Calculated properties

Calculations on Hf1 In2 Rh4 Si1 (P4/mmm) with DFT (PBEsol) yield a heat of formation of -0.61 eV atom⁻¹. Calculations on Ba1 Hg1 Na1 Sb1 (F4̄3m) with PET-OMat-S+D3(BJ) (machine-learned potential) yield an isotropic shear modulus μ (Hill approximation) of 12.33 GPa, a Young's modulus (Voigt–Reuss–Hill average) of 32.35 GPa, an elastic modulus C11 of 50.40 GPa, an elastic modulus C12 of 17.76 GPa, an elastic modulus C44 of 10.21 GPa and an isotropic Poisson ratio (VRH) of 0.312. With PBEsol+D3, we obtain for GeSe2 (Fdd2) a calculated E_g of 1.47 eV. In experiments on GeSe2 (P21/c), the band gap is 2.74 eV (at an unstated temperature). With r2SCAN meta-GGA, we obtain for Fe1 Pt6 Zn1 (P4/mmm) a magnetization M of 0.60 Bohr magnetons per atom. With DFT (PBEsol), we obtain for Au1 Cu1 V10 (C2/m) a calculated E_g of 0.00 eV. With MS2, we obtain for BaLaPd2P2 (P-3m1) (-3.6% biaxial strain in the (0001) plane) an average DOS within approximately ±0.2 eV of the Fermi level of 0.302 states/eV per atom. Calculations on ordered TaPtSe₂.₅Te₁.₅ (P3m1) with optB88-vdW yield an average DOS within approximately ±0.4 eV of the Fermi level of 0.472 states/eV per atom. Calculations on Ru7 Ti2 (Fmmm) (lattice parameters set to Ti₂Co₇ values) with r2SCAN meta-GGA yield a calculated E_g of 0.00 eV. With WC, we obtain for Al4 Co1 Fe3 (P4/mmm) (at p = 4 GPa) an average DOS within approximately ±0.2 eV of the Fermi level of 0.860 states/eV per atom, a spin polarization around the Fermi energy of -65.57 % and a maximum local spin moment of 0.722 μB. Calculations on ordered CdMnS₀.₅Se₁.₅ (P1) with r2SCAN meta-GGA yield a magnetization M of 0.00 Bohr magnetons per atom. With DFT (PBEsol), we obtain for ordered Cd₀.₇₅Hg₀.₂₅S₀.₇₅Se₀.₂₅ (Amm2) a lattice parameter along the a axis of 4.175 Å, a cell length b of 8.345 Å, a c lattice constant of 11.79 Å, a D_calc of 5.765 g cm⁻³ and a mean NN distance of 2.536 Å. With OFR2, we obtain for Mn5 Ni1 (P6₃/mmc) (remark: doubtful) a magnetization M of 0.78 Bohr magnetons per atom. With HISS, we obtain for ordered Cd₀.₈Zn₀.₂S₀.₂Te₀.₈ (R3m) a calculated direct band gap of 1.518 eV and a directional harmonic mean hole mass ⟨1/m_h*⟩⁻¹ of 0.297 m0. Calculations on Ag1 O6 Os1 Ta1 (P312) with r2SCAN meta-GGA yield an atomic volume of 12.6 A^3/atom. With r2SCAN meta-GGA, we obtain for Co5 Fe1 (Cmmm) a magnetization M of 1.98 Bohr magnetons per atom. Calculations on K2TeO2F4 (I4/m) with DFT (PBEsol) yield a heat of formation of -2.12 eV atom⁻¹. Calculations on Fe2Co3Pt2Ni (I-4m2) with DFT (PBEsol) yield an atomic volume of 11.9 A^3/atom. Calculations on Mg2AlSbN4 (Pmn21) (+1.5% uniaxial strain along [001], other dimensions held) with HSE06 hybrid DFT yield a calculated E_g of 3.03 eV. Calculations on Bi2 Mg4 N1 (I4/mmm) with DFT (PBEsol) yield a bulk modulus K of 60 GPa. Calculations on BaGe2As2 (P42mc) (+1.5% shear strain between [001] and [100]) with PET-OMAD-S (machine-learned potential) yield an energy relative to the unstrained structure of 0.496 meV/atom and a shear stress σ_s of 0.415 GPa. With r2SCAN meta-GGA, we obtain for TlNa4Cl5 (Immm) an isotropic shear modulus μ (Hill approximation) of 12.79 GPa, a Young's modulus (Voigt–Reuss–Hill average) of 32.76 GPa, an isotropic Poisson ratio (VRH) of 0.281, a polycrystalline P-wave velocity of 3.630 km/s and a transverse sound velocity v_t of the polycrystalline aggregate of 2.004 km/s. Calculations on In6N4PAs (P3m1) with N12 yield an elastic modulus C44 of 31.19 GPa, an isotropic Poisson ratio (VRH) of 0.324, a Vickers hardness predicted by an empirical model of 5.562 GPa, a polycrystalline P-wave velocity of 4.730 km/s, a transverse sound velocity v_t of the polycrystalline aggregate of 2.412 km/s and a Debye temperature Θ_D from the average sound velocity of 303.7 K. Calculations on Co1 Rh2 (Cm) (120° spin spiral) with DFT (PBEsol) yield a mean NN distance of 2.550 Å. Calculations on ZrNb3Se8 (R-3m) (+1.2% biaxial strain in the (0001) plane) with r²SCAN+rVV10 yield an atomic volume of 23.9 A^3/atom.